First-principles data

Formula	Symmetry	System	Method	Result	observed
Zr5Co	P4/mmm	-	PBEsol	electronic density of states near the Fermi level (within about 0.2 eV) 1.069 states/eV per atom; Hill-averaged shear modulus G$_H$ 39.29 GPa; Young's modulus (Voigt–Reuss–Hill average) 105.5 GPa; C11 188.7 GPa; C12 71.82 GPa; C13 89.55 GPa	-
Ag$_2$HgGaF$_6$	No. 12	-	r²SCAN	E$_{form}$ -1.85 eV per atom	-
ZrPdSn	No. 186	-	PET-OMAD-S (machine-learned potential)	mean atomic volume 19.6 Å³ per atom	ZrPdSn (F-43m): volume = 21.05 Å³/atom (diffraction)
LaAuSn	No. 186	(0001)-plane biaxial strain: -1%	PET-OMat-S (machine-learned potential)	lowest optical phonon frequency at Γ (imaginary shown as negative) 42.40 cm⁻¹	-